First-principles data

Q: What does r²SCAN give for Cs2IrF5 [P4/mmm]?
A: The theoretical E_gap is 0.84 eV.

Task: estimate the HSE06 result for IrMo3N [Pm-3m, cubic] (lattice parameters set to Cr3IrN values).
Answer: average DOS within approximately ±0.2 eV of the Fermi level 0.490 states/eV per atom

Task: estimate the r²SCAN result for C8H7SbO2 [P21, monoclinic].
Answer: theoretical minimum direct band gap 2.437 eV

Task: estimate the LDA result for a 2D form of tungsten disulfide (WS2).
Answer: electron affinity (EA) 3.94 eV

Task: estimate the HSE03 result for RuV5Ge2 [P-4m2, tetragonal] (-2.4% uniaxial deformation along [100]).
Answer: volume 12.8 Å^3/atom

Q: What does r²SCAN+D3(BJ) give for C6H10N22O4 [P-1, triclinic]?
A: The volume is 9.9 Å^3/atom.
Measurements on C6H10N22O4 (P-1) find a volume of 10.11 Å³/atom (173 K, diffraction).

Q: What does r²SCAN give for Al4GaSbAs4 [Imm2, orthorhombic]?
A: The heat of formation is -0.52 eV/atom.

Q: What does r²SCAN give for InBa2P2 [Cmc21, orthorhombic] (biaxially strained by +0.5% in the (001) plane)?
A: The longest P–X distance (X = first-shell neighbor) is 2.667 Å and the ε_zz (z normal to the (001) plane) is -0.467 %.

Q: What does HSE06 give for MoGe [Pnma] (remark: doubtful: it includes the strain energy of another functional's geometry)?
A: The heat of formation is -0.03 eV/atom.

Task: estimate the PBEsol result for Au2ZnSiSe4 [Pmn21] (-3% uniaxial strain along [001]).
Answer: electron effective mass m* 0.22 mₑ

Q: What does r²SCAN give for 2H-CuScO2 [P63/mmc, hexagonal] (strained +1.5% in shear between [11-20] and [1-100])?
A: The theoretical E_gap is 2.57 eV.
When unstrained CuScO2 (phase not stated) is measured, the optical gap is 3.3 eV.

Q: What does r²SCAN give for Cu6CaSi2 [P4/mmm, tetragonal]?
A: The heat of formation is -0.21 eV/atom.